{"formula": "InCuH2O2", "sg": "C2", "case": "pressure: 8 GPa", "xc": "PBEsol", "a-axis lattice constant [Å]": 7.832, "length of lattice vector b [Å]": 5.075, "c-axis length [Å]": 2.954, "ρ [g/cm³]": 6.050, "mean nearest-neighbour (NN) spacing [Å]": 1.393, "minimum first-shell coordination distance d_min of H [Å]": 1.002}
{"formula": "Fe3PtNi4", "sg": "R-3m", "xc": "EAM (force field)", "volume [Å³/atom]": 11}
{"formula": "L12 Ag3Au", "sg": "Pm-3m", "xc": "PBEsol", "volume [Å³/atom]": 17}
{"formula": "ZrN", "sg": "P63/mmc", "xc": "PBEsol", "volume [Å³/atom]": 12, "expt.": "ZrN (Fm-3m): volume = 11.99 Å³/atom (diffraction)"}
{"formula": "Ba2TiSbS6", "sg": "P-3m1", "xc": "LDA", "density of states within about 0.2 eV of the Fermi energy [states/eV per atom]": 0.163}
{"formula": "MgTi2O5", "sg": "Cmcm", "case": "same cell size and shape as MgZr2O5", "xc": "PBEsol", "mean nearest-neighbour (NN) spacing [Å]": 1.977, "mean distance between the titanium site and the 6 closest atoms [Å]": 2.067}
{"formula": "ordered Sn0.5Si0.5O2", "sg": "I-4", "xc": "AM05", "remark": "doubtful", "volume [Å³/atom]": 18}
{"formula": "NbP", "sg": "Pnma", "xc": "PBEsol", "volume [Å³/atom]": 16}
{"formula": "Sr2TaSnO6", "sg": "Fm-3m", "xc": "LAK", "density of states within about 0.2 eV of the Fermi energy [states/eV per atom]": 0.195}
{"formula": "t-Te", "case": "-0.8% strain applied along the [1-100] axis", "xc": "revPBE", "remark": "doubtful: the differences between the cells may be largely numerical noise or rounding; without LO-TO splitting", "ω_max(Γ) [cm-1]": 138, "expt.": "unstrained Te (trigonal, P3121): highest zone-centre phonon = 140 cm⁻¹ (300 K, Raman scattering)"}
{"formula": "CuCo3", "sg": "P4/mmm", "xc": "MACE-MPA-0 (machine-learned potential)", "C44 [GPa]": 124.7, "Poisson's ratio from the Hill-averaged bulk and shear moduli": 0.292, "longitudinal sound speed in the polycrystalline material [km/s]": 5.731, "transverse wave speed cT in a polycrystalline solid [km/s]": 3.106, "elastic-constant Debye temperature TD [K]": 461.2}
{"formula": "Bi2Te", "sg": "P4/nmm", "xc": "LDA (VWN)", "density of states within about 0.2 eV of the Fermi energy [states/eV per atom]": 0.629}
{"formula": "LiMoS2", "sg": "R-3m", "xc": "PET-OMAD-S (machine-learned potential)", "wavenumber of the lowest-lying optical phonon at the Brillouin zone centre (negative if imaginary) [cm-1]": 214.6}
{"formula": "Mg4ZrSnO8", "sg": "F-43m", "xc": "PBEsol", "wavenumber of the lowest-lying optical phonon at the Brillouin zone centre (negative if imaginary) [cm-1]": 150.1, "⟨ε∞⟩": 3.764, "mean long-wavelength refractive index": 1.940, "optical birefringence (extraordinary minus ordinary)": 0.000}
{"formula": "Sn3Si2C", "sg": "I-4m2", "xc": "LDA", "incompressibility [GPa]": 79}
{"formula": "TiSnS2Se2", "sg": "P3m1", "xc": "MACE-MPA-0+D3(BJ) (machine-learned potential)", "incompressibility [GPa]": 33}
{"formula": "BaGeF6", "sg": "R-3m", "case": "+0.8% biaxial strain in the (0001) plane", "xc": "WC", "elastic strain energy [meV atom⁻¹]": 0.598, "average of the two in-plane principal stresses (tension taken as positive) [GPa]": 0.775}
{"formula": "Al3Ag", "sg": "Pm-3m", "case": "same cell size and shape as Pt3Ag", "xc": "PBEsol", "mean nearest-neighbour (NN) spacing [Å]": 2.785, "mean distance between the aluminum site and the 12 closest atoms [Å]": 2.785}
{"formula": "LaN", "sg": "Fm-3m", "case": "same cell size and shape as HoN", "xc": "PBEsol", "density of states within about 0.2 eV of the Fermi energy [states/eV per atom]": 0.374, "⟨vF⟩ [10⁵ m/s]": 6.150, "Hill shear modulus [GPa]": 69.19, "polycrystalline Young's modulus (Hill) [GPa]": 192.2, "C11 [GPa]": 514.1, "C12 [GPa]": 175.8}
{"formula": "ZrSnO4", "sg": "Cmmm", "xc": "PET-OMat-S+D3(BJ) (machine-learned potential)", "volume [Å³/atom]": 13}
{"formula": "Co2CuSn", "sg": "F-43m", "case": "at 1.5 GPa", "xc": "optB86b-vdW", "total magnetic moment per atom [μB/atom]": 0.6}
{"formula": "NbZr2CGe2", "sg": "I-4m2", "xc": "PBE", "remark": "doubtful", "density of states within about 0.2 eV of the Fermi energy [states/eV per atom]": 0.632}
{"formula": "Sc2Cr2O7", "sg": "I41/amd", "xc": "PBE+U", "a-axis lattice constant [Å]": 6.890, "c-axis length [Å]": 9.752}
{"formula": "YTaO4", "sg": "Cmmm", "xc": "SCAN", "hole eff. mass (directional harmonic avg.) [m_0]": 2.311}